First-principles data

Within DFT (PBEsol), the (001) surface of A15 Fe [Pm-3n] (7.2 Å film) is found to have a WF of 4.07 eV. Measurements on Fe (Im-3m) find a work function of 4.67 eV ((001) face). A15 RhNb3 was studied in r2SCAN+SOC, where its DOS near EF (about ±0.4 eV) equals 0.817 states/eV per atom. Neutral V_In (site 2 of 5) in monoclinic SnIn5Ag3 [Cm] (27-atom cell) was studied in SCAN+rVV10, where its DOS near EF (about ±0.4 eV) equals 0.396 states/eV per atom. Within r2SCAN meta-GGA, W_Te (4-fold site) in tetragonal Ga2Te5 [I4/m] (1 in 20) is found to have a net magnetic moment of the simulation cell (spin only) of 4 μ_B and a maximum spin magnetic moment on a single atom of 2.922 μ_B. Au4Sn [I4/m] was studied in r2SCAN meta-GGA, where its DOS near EF (about ±0.4 eV) equals 0.303 states/eV per atom. Ga_Al (next to 6 Ni) in trigonal Al9Cu2Ni2Pt2 [P-3m1] (1 in 27) was studied in r2SCAN meta-GGA, where its DOS near EF (about ±0.4 eV) equals 0.197 states/eV per atom. Within DFT (PBEsol), Cd_Ga in monoclinic GaZn2AgSe4 [Pm] (1 in 4) is found to have a substitutional energy of 0.17 eV. Within DFT (PBEsol), the (010) surface of K2Cd3SnP4 [Cm] (8.6 Å film) is found to have an electron affinity (EA) of 3.69 eV. Within DFT-LDA, the orthorhombic PdMo2Hf3(010) surface [Cmmm] (13.7 Å film) is found to have a WF of 4.30 eV. Within r2SCAN+D3(BJ)-ATM, the orthorhombic SnCaO3(110) surface [Cmcm] (12.0 Å film) is found to have a surface energy of 1.88 J/m^2. Within r2SCAN meta-GGA, neutral V_N (site 1 of 3) in orthorhombic WCaSr2N4 [Pmn21] (32-atom cell, from the pure elements) is found to have a formation enthalpy of 3.29 eV. trigonal SnMo2S6 [P3m1] was studied in HSE06 hybrid DFT, where its calculated largest energy gap near the Fermi level equals 0.603 eV and its calculated energy gap between occupied and unoccupied states equals 0.603 eV. A neutral Li interstitial in Y3AlO6 [R-3] (40-atom cell) was studied in BLYP (remark: doubtful), where its net magnetic moment of the simulation cell (spin only) equals 0.001 μ_B and its maximum spin magnetic moment on a single atom equals 0.000 μ_B. the orthorhombic KP(100) surface [P212121] (9.0 Å film) was studied in HISS (remark: doubtful: it includes the strain energy of another functional's geometry), where its surface energy equals 0.47 J/m^2. Within DFT (PBEsol), tetragonal NbTiSc2Ge2 [P-4m2] is found to have a volume per atom of 18.2 Å^3/atom. Within PBEsol+DMFT, neutral V_Zn (site 3 of 3) in monoclinic Zn6Fe6Hf [C2/m] (26-atom cell) is found to have a maximum PM-phase persistent d-shell moment of 1.794 μ_B and a largest instantaneous d-shell magnetic moment of 2.318 μ_B. triclinic Al7Ga6Sr2Si [P1] (far pair) was studied in MS-B86bl, where its DOS near EF (about ±0.4 eV) equals 0.278 states/eV per atom. the cubic Zn2AuZr(110) surface [Fm-3m] (4.5 Å film) was studied in r2SCAN meta-GGA (remark: doubtful), where its DOS near EF (about ±0.2 eV) equals 0.722 states/eV per atom. Within HSE06 hybrid DFT, the (110) surface of HfGe [Cmcm] (10.4 Å film) is found to have a calculated band gap of 0.00 eV. Experimentally, bulk HfGe (Pnma) has a band gap of 0 eV (metallic, no gap). the trigonal Ga2Pt2SrBa(11-20) surface [P-3m1] (10.9 Å film) was studied in DFT (PBEsol), where its surface energy equals 0.92 J/m^2. Pd_Si (site 2 of 2) in β-FeSi2 (1 in 16) was studied in DFT (PBEsol), where its calculated energy gap between occupied and unoccupied states equals 0.100 eV. Within DFT (PBEsol), monoclinic AlCo2CrY2 [C2/m] is found to have a volume per atom of 16.1 Å^3/atom. Within r2SCAN meta-GGA, a neutral Bi vacancy in FeBiO4 [Cmmm] (24-atom cell) is found to have a mean outward NN displacement Δr around the defect of 0.169 angstrom and a maximum atomic displacement in the host lattice of 0.235 angstrom. A 2D sheet of WTa4Se10 was studied in vdW-DF2, where its DOS near EF (about ±0.4 eV) equals 0.483 states/eV per atom.